Computed values

- ordered Hf<sub>0.25</sub>Zr<sub>0.25</sub>Ti<sub>0.5</sub>GeSi (space group C222), [010] axis strained by +1.5%, remaining dimensions unchanged: GGA-PBEsol density of states within about 0.4 eV of the Fermi energy 0.365 states/eV per atom, E(ε) − E(0) 3.467 meV per atom, stress along the uniaxial loading direction (positive for tension) 5.178 GPa
- Na<sub>3</sub>HfF<sub>8</sub> (space group Cmcm): GGA-PBE distance from hafnium to the furthest atom in its first coordination sphere 2.020 Å
- ordered Mg<sub>0.25</sub>Cd<sub>0.75</sub>Se (space group Amm2), -1.5% strain applied along the [100] axis: GGA-PBE volume 29 Å³ per atom
- FeNi<sub>2</sub>O<sub>4</sub> (space group Fd-3m): r²SCAN largest atomic spin magnetic moment 3.890 Bohr magnetons
- Fe<sub>4</sub>Co<sub>3</sub>Ni (space group P4/mmm): AM05 magnetic moment per atom 2.1 μB per atom
- GeSiN2O (space group Cm), -1% uniaxial strain along [100]: GGA-PBE a-axis length 5.616 Å, lattice parameter b 9.193 Å, unit-cell parameter c 5.037 Å, density 3.697 g/cm^3, avg. NN distance r<sub>NN</sub> 1.720 Å, minimum first-shell distance around O 1.645 Å
- La<sub>2</sub>LuAlO<sub>6</sub> (space group P4/mmm): HSE06@PBE computed E<sub>g</sub>^dir 4.078 eV
- In2SeS, sheet, +2.4% biaxial strain in its plane: HSE computed E<sub>g</sub>^dir 2.348 eV
- TcO<sub>2</sub> (space group P4<sub>2</sub>/mnm): rSCAN density of states within about 0.2 eV of the Fermi energy 0.597 states/eV per atom
- KAuS (space group Cmcm), -2.4% strain applied along the [001] axis: AM05 volume 28 Å³ per atom; vs experiment: unstrained KAuS (Cmcm): volume 26.89 Å³/atom (diffraction)
- LiY<sub>4</sub>Cr<sub>3</sub>Sn<sub>4</sub> (space group P6<sub>3</sub>mc): GGA-PBE volume 23 Å³ per atom
- Ca<sub>2</sub>SnTiO<sub>6</sub> (space group Pmm2): PBE+U conduction-band effective mass 0.60 m0
- ordered In<sub>0.5</sub>Ga<sub>0.5</sub>Sb (space group P3m1): GGA-PBEsol a-axis length 4.442 Å, unit-cell parameter c 7.340 Å, density 5.667 g/cm^3, avg. NN distance r<sub>NN</sub> 2.694 Å
- Y<sub>2</sub>AlSi<sub>2</sub> (space group Immm), +4.5% strain applied along the [010] axis: PET-OMAD-S (machine-learned potential) volume 20 Å³ per atom; vs experiment: unstrained Y2AlSi2 (Immm): volume 20.17 Å³/atom (diffraction)
- MnFeP<sub>2</sub>Te<sub>6</sub>, atomically thin sheet: GGA-PBEsol (remark: doubtful) magnetic moment per atom 0.3 μB per atom
- cubic perovskite BaCrO<sub>3</sub>: GGA-PBEsol (remark: not the ground state) density of states within about 0.2 eV of the Fermi energy 0.691 states/eV per atom, spin polarization near E<sub>F</sub> 93.11 %, Voigt–Reuss–Hill shear modulus 87.82 GPa, isotropic Young's modulus in the Voigt–Reuss–Hill (VRH) scheme 227.0 GPa, elastic stiffness coefficient c<sub>11</sub> 244.5 GPa, elastic stiffness coefficient c<sub>12</sub> 151.1 GPa
- ZrNbMo<sub>2</sub>N<sub>4</sub> (space group P2/m), (001)-plane biaxial strain: -0.75%: PET-OMat-S (machine-learned potential) E(ε) − E(0) 2.004 meV per atom, average in-plane stress (tensile positive) -3.987 GPa
- SnGe<sub>2</sub>O<sub>6</sub> (space group C2): TPSS (remark: doubtful) hole effective mass m<sub>h</sub>* harmonically averaged over directions 5.408 m0
- ScLuF<sub>6</sub> (space group P2/m): GGA-PBE min. optical phonon freq. at Γ (imag. as negative) -79.70 cm-1
- La<sub>2</sub>FeAlO<sub>6</sub> (space group R-3): GGA-PBEsol volume 11 Å³ per atom
- ordered NiGe<sub>0.375</sub>Si<sub>0.625</sub> (space group Cm), -0.8% strain applied along the [010] axis: GGA-PBEsol a-axis length 11.26 Å, lattice parameter b 6.670 Å, unit-cell parameter c 5.236 Å, density 6.991 g/cm^3, avg. NN distance r<sub>NN</sub> 2.286 Å, minimum first-shell distance around Si 2.262 Å
- Rb<sub>2</sub>PbCdCl<sub>6</sub> (space group P4/mmm), at 3 GPa: GGA-PBEsol computed E<sub>gap</sub> 0.6 eV
- ordered CdSe<sub>0.5</sub>Te<sub>0.5</sub> (space group P4/nmm), starting structure Pmn2_1: TPSS (remark: doubtful: it includes the strain energy of another functional's geometry) formation energy -0.4 eV per atom
- IrSe<sub>2</sub> (space group P-3m1), (0001)-plane biaxial strain: -1.2%: rev-vdW-DF2 volume 20 Å³ per atom; vs experiment: unstrained IrSe2 (Pnma): volume 19.35 Å³/atom (diffraction)
- InGaAlP<sub>3</sub> (space group Cm), (100)-plane biaxial strain: -1.6%: r²SCAN conduction-band effective mass 0.34 m0
- WNi<sub>2</sub>Al (space group Fm-3m): MACE-MPA-0 (machine-learned potential) volume 13 Å³ per atom
- Y<sub>2</sub>Te<sub>2</sub>S (space group R-3m): HSEsol computed E<sub>g</sub>^dir 1.313 eV
- Ruddlesden-Popper Ba<sub>2</sub>ZrO<sub>4</sub> (space group I4/mmm): GGA-PBE formation energy -3.1 eV per atom
- SnMoS<sub>4</sub> (space group Cm), (100)-plane biaxial strain: -4.5%: PBE+D3(BJ) volume 19 Å³ per atom
- ordered Sc<sub>0.875</sub>In<sub>0.125</sub>N (space group C2/m): LDA conduction-band effective mass 0.27 m0
- SnSb2Te4, sheet, +1.5% biaxial strain in its plane: r²SCAN E(ε) − E(0) 3.493 meV per atom, mean in-plane 2D stress (positive = tensile) 1.543 N/m
- rock-salt VC (space group Fm-3m): GGA-PBEsol elastic stiffness coefficient c<sub>44</sub> 195.9 GPa